Computed values

## ScMnPt2 in I4/mmm
DFT-PBEsol results
lowest zone-center optical phonon frequency (negative if imaginary): 97.43 1/cm

## monoclinic SrSnS2 in P2_1/m, monoclinic, (010) face, 8.3 Å film
HSE12s results
theoretical energy band gap: 1.80 eV

## trigonal Co2AlSi2 in P-3m1, trigonal, palladium substitutional on cobalt (Pd_Co), 1 in 12
DFT-HSE06 results
substitution energy: -0.34 eV

## orthorhombic Sr2Pd in Pnma, orthorhombic, (001) face, 19.3 Å film
optPBE-vdW results
electron work function: 2.77 eV

## tetragonal Ca4Mg in I4/m, tetragonal
r²SCAN+rVV10 results
atomic volume: 38.3 Å^3/atom

## orthorhombic TiGeO4 in Pmc2_1, orthorhombic, chlorine substitutional on oxygen (Cl_O) (next to 2 Ge and 1 Ti), 1 in 16
DFT-PBEsol results
substitution energy: 3.28 eV

## WPd3Cu2 in P4/mmm, (110) surface, 3.9 Å film
GAM results
N(E) within ~0.2 eV of EF: 0.659 states/eV per atom

## rhombohedral NbS2 in R3m, rhombohedral, 2D sheet, 2 layers
rVV10 results
N(E) within ~0.2 eV of EF: 0.660 states/eV per atom

## tetragonal RhAl8 in I4/mmm, tetragonal, (110) face, 11.9 Å film
DFT-r2SCAN results
electron work function: 4.65 eV

## orthorhombic ordered Ba0.125Sr0.125Ca0.75Se in Imm2, orthorhombic
PBEsol+D3(BJ) results
theoretical energy band gap: 1.91 eV

## orthorhombic ZrSnS3Se in Pmn2_1, orthorhombic
r²SCAN+D3(BJ) results
theoretical largest energy gap near the Fermi level: 0.335 eV
theoretical electronic gap between occupied and empty levels: 0.335 eV

## trigonal MoN in P3m1, trigonal, rhenium substitutional on molybdenum (Re_Mo), 1 in 18
r²SCAN+SOC results
substitution energy: 2.06 eV

## Mg2AgGaTe4 in I-42m, Sn substituting for Ga, 1 in 4
PBEsol+D3(BJ) results
remark: doubtful: it includes the strain energy of another functional's geometry
substitution energy: 1.01 eV

## tetragonal ZrNiGe in P4/nmm, tetragonal, (100) face, 13.3 Å film
HSEsol results
theoretical energy band gap: 0.00 eV

## TiV3O8 in Pm, neutral O vacancy (site 4 of 8), 24-atom cell
r²SCAN+rVV10 results
total magnetization of the cell: 8 μB
maximum site-projected spin moment: 1.323 μB

## rhombohedral Y4CuZn2Ga in R-3m, rhombohedral, (11-20) face, 9.9 Å film
DFT-r2SCAN results
electron work function: 3.50 eV

## tetragonal FeZn in P4/mmm, tetragonal, (101) face, 10.5 Å film
DFT-r2SCAN results
electron work function: 4.74 eV

## SbS2, tellurium substitutional on sulfur (Te_S) (next to 1 Sb) in a sheet, 1 in 20
BLYP+D3 results
remark: doubtful: the cells may differ in a second way, such as a distortion that only some of them made, so their differences needn't come from the stated change
electron affinity χ: 2.96 eV

## trigonal La2Pd6Al in P-3m1, trigonal, (10-10) face, 19.8 Å film
DFT-HSE06 results
electron work function: 3.16 eV

## tetragonal NaCuC2 in P4/mmm, tetragonal, (110) face, 7.9 Å film
DFT-HSE06 results
γ_surf: 0.17 J/m2

## monoclinic Ti2Sn3S4Se6 in Cm, monoclinic, 2D sheet, 1 layer
rev-vdW-DF2 results
theoretical direct gap Eg,dir: 0.494 eV

## tetragonal K2OsO2Cl4 in I4/mmm, tetragonal
DFT-PBEsol results
atomic volume: 23.4 Å^3/atom
measured: volume 23.76 Å³/atom (diffraction)

## Li3LaBi2 in C2/m
DFT-PBEsol results
atomic volume: 23.7 Å^3/atom
measured: Li3LaBi2 (P-3m1): volume 24.06 Å³/atom (200 K, diffraction)

## Zn7Se5Te2 in R3m, neutral Li interstitial, 42-atom cell
DFT-r2SCAN results
largest atomic shift in the host crystal: 0.186 Å